Computed values

Crystal & Symmetry & Case & Method & Volume [Å³/atom] & experiment \\
\hline
TaNb$_2$CN$_2$ & C2 & +3.6% biaxial strain parallel to (100) & DFT (LDA) & 11.2 & - \\
Ge$_3$C & P6$_3$mc & +0.75% biaxial strain parallel to (0001) & GFN1-xTB (tight binding) & 18.8 & - \\
SrSnHf$_2$O$_6$ & P4/mmm & at p = 6 GPa & DFT-PBEsol & 13.5 & - \\
KLi$_6$BiO$_6$ & R$\bar{3}$m & under uniaxial strain of +0.5% in the [1$\bar{1}$00] direction & DFT-PBE & 11.1 & unstrained KLi6BiO6 (R-3m): volume = 10.65 Å³/atom (293 K, diffraction) \\
HfWO$_5$ & Pm & - & PET-OMAD-S (machine-learned potential) & 13.6 & - \\
Sr2TiRuO6 & P4/mmm & at 10 GPa & MACE-MPA-0 (machine-learned potential) & 11.8 & - \\
ZrCrN$_2$ & P4/mmm & - & PET-OMat-S (machine-learned potential) & 10.9 & - \\
CuGaPCl & R3m & under uniaxial strain of +1.5% in the [0001] direction & PET-MAD-S 1.6 (machine-learned potential) & 20.4 & - \\
InBPSb & Pmm2 & - & PET-MAD-S 1.6 (machine-learned potential) & 21.3 & - \\
KScHf2O6 & Amm2 & at 5 GPa & PET-MAD-S 1.6 (machine-learned potential) & 13.3 & - \\
SnGeTe$_2$ & P4/mmm & +2% biaxial strain parallel to (001) & vdW-DF2 & 36.2 & - \\
cubic perovskite KNiF$_3$ & - & -3% biaxial strain parallel to (001) & DFT-r2SCAN & 12.2 & - \\